DFT results

zinc metasilicate (No. 30), Zn-site Sb, sublattice concentration 1/8 | LDA+U | theoretical widest gap in the density of states around EF: 2.265 eV | theoretical energy of the lowest unoccupied state relative to the highest occupied state: 0.000 eV
Al3InAs3Sb (No. 6) | DFT (r2SCAN) | theoretical widest gap in the density of states around EF: 1.165 eV | theoretical energy of the lowest unoccupied state relative to the highest occupied state: 1.165 eV
Al3Sc3N2O6 (No. 12), neutral vacancy on the N sublattice, 28-site supercell | DFT (r2SCAN) | theoretical widest gap in the density of states around EF: 0.616 eV | theoretical energy of the lowest unoccupied state relative to the highest occupied state: 0.211 eV
Al3Ga2PAs4 (No. 160), neutral vacancy on the As sublattice (site 4 of 4), 70-site supercell | GW (G0W0 from r²SCAN) | theoretical widest gap in the density of states around EF: 0.857 eV | theoretical energy of the lowest unoccupied state relative to the highest occupied state: 0.642 eV
CaO4Cl2, two-dimensional (2D) nanosheet | hybrid DFT (HSE06) | theoretical widest gap in the density of states around EF: 4.775 eV | theoretical energy of the lowest unoccupied state relative to the highest occupied state: 4.775 eV
Rb2NaScBr6 (I4/m), I substituting for Br (2-fold site), 1 in 30 | hybrid DFT (HSE06) | theoretical widest gap in the density of states around EF: 4.462 eV | theoretical energy of the lowest unoccupied state relative to the highest occupied state: 4.462 eV
GdAlO3 perovskite (Pnma) | DFT (r2SCAN) | theoretical widest gap in the density of states around EF: 4.746 eV | theoretical energy of the lowest unoccupied state relative to the highest occupied state: 4.746 eV; vs experimental value: optical gap 7.08 eV (host exciton energy)
nickel rhodium fluoride NiRhF6 (No. 148) | r²SCAN0 | theoretical widest gap in the density of states around EF: 3.387 eV | theoretical energy of the lowest unoccupied state relative to the highest occupied state: 3.387 eV | highest spin magnetic moment among all atomic sites: 1.833 Bohr magnetons
calcium thiosilicate (No. 70), Ca-site Ag, sublattice concentration 1/8 | HISS | theoretical widest gap in the density of states around EF: 2.773 eV | theoretical energy of the lowest unoccupied state relative to the highest occupied state: 1.321 eV | total magnetization of the cell: 1 Bohr magnetons | highest spin magnetic moment among all atomic sites: 0.258 Bohr magnetons
CuRaB2O5 (No. 5), Cu-site Al, doped with 20% aluminum | TASK | theoretical widest gap in the density of states around EF: 3.412 eV | theoretical energy of the lowest unoccupied state relative to the highest occupied state: 0.000 eV
Zn4Mg2S5Se (No. 8), Zn-site Ga (site 2 of 4), sublattice concentration 1/12 | DFT-PBEsol | theoretical widest gap in the density of states around EF: 1.740 eV | theoretical energy of the lowest unoccupied state relative to the highest occupied state: 0.000 eV
BiPbO2F (No. 11) | r²SCAN+rVV10 | theoretical widest gap in the density of states around EF: 2.568 eV | theoretical energy of the lowest unoccupied state relative to the highest occupied state: 2.568 eV
SnZnO2 (P-1), neutral Zn vacancy (site 1 of 2), 32-atom cell | HISS | theoretical widest gap in the density of states around EF: 2.080 eV | theoretical energy of the lowest unoccupied state relative to the highest occupied state: 2.080 eV
Al2Mg2S2Se3, two-dimensional (2D) nanosheet | HISS | theoretical widest gap in the density of states around EF: 2.854 eV | theoretical energy of the lowest unoccupied state relative to the highest occupied state: 2.854 eV
AlGa2BN4 (No. 111), B-site Ge, sublattice concentration 1/4 | optB88-vdW | theoretical widest gap in the density of states around EF: 2.577 eV | theoretical energy of the lowest unoccupied state relative to the highest occupied state: 0.000 eV
AgAlTe2 (I-42d), Ti substituting for Al, 25% Ti | hybrid DFT (HSE06) | theoretical widest gap in the density of states around EF: 1.559 eV | theoretical energy of the lowest unoccupied state relative to the highest occupied state: 1.559 eV | total magnetization of the cell: 1 Bohr magnetons | highest spin magnetic moment among all atomic sites: 0.964 Bohr magnetons; vs experimental value: undoped AgAlTe2 (chalcopyrite, I-42d): band gap 2.27 eV (direct)
yttrium manganese nickel oxide Y2MnNiO6 (No. 12), neutral Mn antisite on the Y site, 40-site supercell | HISS | theoretical widest gap in the density of states around EF: 3.198 eV | theoretical energy of the lowest unoccupied state relative to the highest occupied state: 3.198 eV | total magnetization of the cell: 24 Bohr magnetons | highest spin magnetic moment among all atomic sites: 3.549 Bohr magnetons; vs experimental value: undoped Y2MnNiO6 (monoclinic B-site ordered double perovskite, P21/c): band gap 1.68 eV (ceramic, UV-visible absorption)
CdSbO3 (No. 146), neutral vacancy on the Cd sublattice (site 2 of 2), 30-site supercell | HSEsol | theoretical widest gap in the density of states around EF: 0.662 eV | theoretical energy of the lowest unoccupied state relative to the highest occupied state: 0.000 eV
Ca2Cs2PAs (No. 99), Ca-site Ag, sublattice concentration 1/8 | DD-r²SCANH | theoretical widest gap in the density of states around EF: 1.399 eV | theoretical energy of the lowest unoccupied state relative to the highest occupied state: 0.811 eV | total magnetization of the cell: 1 Bohr magnetons | highest spin magnetic moment among all atomic sites: 0.145 Bohr magnetons
TiCdTeO6 (No. 149) | hybrid DFT (HSE06) | theoretical widest gap in the density of states around EF: 3.710 eV | theoretical energy of the lowest unoccupied state relative to the highest occupied state: 3.710 eV
HfO2 (P42/nmc), Cr substituting for Hf, 1 in 8 | hybrid DFT (HSE06) | theoretical widest gap in the density of states around EF: 4.270 eV | theoretical energy of the lowest unoccupied state relative to the highest occupied state: 4.270 eV | total magnetization of the cell: 2 Bohr magnetons | highest spin magnetic moment among all atomic sites: 1.767 Bohr magnetons; vs experimental value: undoped HfO2 (phase not stated): band gap 5.8 eV
GeSi8C (Cm), Sn substituting for Si (site 5 of 8), 6.25% Sn | hybrid DFT (HSE06) | theoretical widest gap in the density of states around EF: 0.286 eV | theoretical energy of the lowest unoccupied state relative to the highest occupied state: 0.286 eV
carborundum (No. 156), Si-site Be (site 1 of 5), doped with 20% beryllium | hybrid DFT (HSE06) | theoretical widest gap in the density of states around EF: 0.530 eV | theoretical energy of the lowest unoccupied state relative to the highest occupied state: 0.000 eV; vs experimental value: undoped SiC (4H, P63mc): band gap 3.26 eV (below 5 K)
zirconium orthogermanate (No. 15), Ge-site Si, sublattice concentration 1/4 | LAK | theoretical widest gap in the density of states around EF: 4.774 eV | theoretical energy of the lowest unoccupied state relative to the highest occupied state: 4.774 eV